According to HSE, ZrCu2Te3 (C2/m) (under an applied pressure of 4 GPa) (remark: doubtful) has a computed direct band gap of 0.546 eV.
According to evGW0@r²SCAN, Al5PAsSb3 (Imm2) (under an applied pressure of 3 GPa) has a computed direct band gap of 1.668 eV.
At the HSE level, 2H-SiC (P6_3mc) (+4.5% shear, axes [1-100] and [0001]) shows a computed direct band gap of 5.115 eV. In the lab, unstrained SiC (cubic, F-43m) shows a smallest direct gap of 6.0 eV (300 K).
According to LDA, ZnSiO3 ilmenite (under an applied pressure of 5 GPa) has a computed direct band gap of 4.330 eV.
According to DD-r²SCANH, SrC2 (C2/m) has a computed direct band gap of 5.036 eV.
At the GGA-PBEsol level, tetragonal scheelite BiVO4 (I41/a) (+2% biaxial strain in the (001) plane) shows a computed direct band gap of 2.182 eV.
According to GGA-PBEsol, SnMg2SiP4 (I-4) has a computed direct band gap of 1.575 eV.
At the LDA (VWN) level, TiHfO4 (I4_1md) shows a computed direct band gap of 2.476 eV.
At the GGA-PBEsol level, Pb2SrS3 (P-3m1) shows a computed direct band gap of 1.035 eV.
At the HSE level, AlGa2SbAs2 (Cm) shows a computed direct band gap of 1.369 eV.
At the r²SCAN level, Ga2BAs3 (I-4m2) (+3% biaxial strain in the (001) plane, other dimensions held) shows a computed direct band gap of 0.663 eV.
At the MS2 level, AgTlI2 (I4/mcm) (at 2 GPa) shows a computed direct band gap of 1.472 eV.
According to r²SCAN, CsRbSe (F-43m) (on the lattice of CsRbTe) has a computed direct band gap of 2.070 eV.
According to revM06, KYNa2I5Br (P1) has a computed direct band gap of 6.275 eV.
According to TM, BeGeN2 (I-42d) (under biaxial strain of +1.6% in the (100) plane) has a computed direct band gap of 3.237 eV. When unstrained BeGeN2 (Pmc21) is measured, the band gap is 4.9 eV (powder, diffuse reflectance).
At the HSE level, AgSbSe (Pnma) shows a computed direct band gap of 0.622 eV.
At the BLYP level, Al4In3Sb7 (R3m) shows a computed direct band gap of 0.402 eV.
According to HSE, tetragonal BaO2 (I4/mmm) (+1.5% uniaxial strain along [110], other dimensions held) has a computed direct band gap of 3.759 eV, a strain energy per atom of 1.240 meV per atom and a uniaxial stress (tension positive) of 1.967 GPa.
At the GGA-PBEsol level, InSbO3 (R3m) (under an applied pressure of 1.5 GPa) shows a computed direct band gap of 3.560 eV.
According to GLLB-SC, cubic CdTe ((111) in-plane biaxial strain of +2%, no out-of-plane cell relaxation) has a computed direct band gap of 1.105 eV. Experimentally, unstrained CdTe (β, F-43m) has a band gap of 1.44 eV (300 K).
At the DD-RSH-CAM+SOC level, LaCaAsSe (R3m) shows a computed direct band gap of 1.846 eV.
According to PBE0+SOC, β-TaNO (P2_1/c) (under biaxial strain of -0.8% in the (010) plane) has a computed direct band gap of 3.993 eV. Measurements on unstrained TaNO (P21/c) find a smallest direct gap of 2.67 eV (powder, optical).
At the optB88-vdW level, CO2 (R-3c) (under an applied pressure of 2 GPa) shows a computed direct band gap of 6.783 eV.
According to GW (G0W0 from HSE06), tetragonal double perovskite TaYBa2O6 has a computed direct band gap of 5.653 eV. Experiment gives TaYBa2O6 (Fm-3m) a band gap of 4.6 eV (powder, diffuse reflectance).